Calculated properties

## cubic Li9NSe3 [Pm-3m]
r2SCAN meta-GGA results
net magnetization: 0.00 Bohr magnetons per atom

## monoclinic RbNaBe2F6 [C2/c]
DFT (PBEsol) results
theoretical min. direct gap: 7.11 eV

## monoclinic CsLiMg2Bi2 [C2/m]
HSEsol results
theoretical min. direct gap: 1.30 eV
calculated density: 5.05 g cm⁻³
energy relative to competing phases: 40 meV/atom

## tetragonal CoO2 [I4/m]
r²SCAN+rVV10 results
largest site-resolved magnetic moment: 0.66 μ_B
μ_0M: 0.00 T
energy gain of the FM state over the most stable alternative spin configuration: -2.6 meV per magnetic atom

## tetragonal EuF2 [P4/nmm]
r2SCAN meta-GGA results
formation energy: -4.04 eV atom⁻¹
expt.: EuF2 (Fm-3m): formation enthalpy = -4.105 eV/atom (298 K, Knudsen effusion with gas dissociation energy)

## rhombohedral NiOs3Si4 [R3]
r2SCAN meta-GGA results
formation energy: -0.35 eV atom⁻¹

## scheelite HfGeO4
the Bethe-Salpeter equation (on r²SCAN's bands) results
S_1 exciton binding energy (BSE): 0.631 eV
E(first bright exciton) − E(S_1): 0.000 meV
total oscillator strength density of the lowest-lying bright exciton: 1.47 per nm³
lowest bright exciton oscillator strength for optimally polarised light: 2.2 per nm³
exciton singlet–triplet splitting: 86.3 meV

## monoclinic TlAsO2 [C2/c]
HSE06+D3 results
net magnetization: 0.00 Bohr magnetons per atom

## orthorhombic Cs6NaSbTe [Imm2]
r2SCAN meta-GGA results
theoretical min. direct gap: 0.66 eV

## trigonal NaU2Cl6 [P-3]
r2SCAN meta-GGA results
calculated density: 5.39 g cm⁻³
energy relative to competing phases: 95 meV/atom
E_coh: 4.29 eV atom⁻¹
N(E_F): 0.89 per eV per atom

## cubic Ti3AuN [Pm-3m]
r2SCAN meta-GGA results
net magnetization: 0.23 Bohr magnetons per atom

## rhombohedral Ca2Fe3O7 [R3m]
r²SCAN+U results
theoretical min. direct gap: 3.63 eV